| Crystal | Space group | observed | Functional | Remark | Result |
|---|---|---|---|---|---|
| orthorhombic Sr2SnO4 | No. 64 | - | r2SCAN+D3(BJ)-ATM | - | V/N 15 Å³ per atom |
| 6H-SiC | No. 186 | SiC (3C (zinc blende), F-43m): highest zone-centre phonon = 797.5 cm⁻¹ (292 K, FTIR reflectance) | PET-OMat-S (machine-learned potential) | without LO-TO splitting | ω_max(Γ) 930 cm^-1 |
| monoclinic K3Rh3TeSe5 | No. 8 | - | PBEsol | - | transverse wave speed c_T in a polycrystalline solid 2.244 km s⁻¹; Debye temperature (elastic) 261.2 K |
| trigonal W2MoGeC4 | No. 156 | - | PET-OMat-S (machine-learned potential) | - | bulk elastic modulus 209 GPa |
| hexagonal Sc3AgZn3Si2 | No. 189 | - | PET-MAD-S 1.6 (machine-learned potential) | - | E_f -0.6 eV/atom |
| monoclinic BiTeS2 | No. 5 | - | evGW@r2SCAN | - | calculated band gap 1.2 eV |
| tetragonal LaOs2Al2B | No. 123 | - | TM | - | density of electronic states g(E) within roughly 0.2 eV on either side of the Fermi level 0.348 states/eV per atom |
| trigonal Mo2C | No. 162 | Mo2C (Pbcn): electron–phonon coupling constant = 0.51 (polycrystal, by McMillan's formula, inverted McMillan formula); Mo2C (hexagonal, P63/mmc): resistivity = 71 μΩ cm, resistivity = 41 μΩ cm (single crystal, along c, approximate, annealed at 2200 C for 4 h) | PBEsol | - | basal-plane ρ_e-ph at 300 K 40.03 uOhm cm; phonon-limited electrical resistivity ρ_c at 300 K 43.22 uOhm cm; dimensionless electron–phonon coupling λ_el-ph 0.851; electron mean free path λ (300 K) 2.642 nm |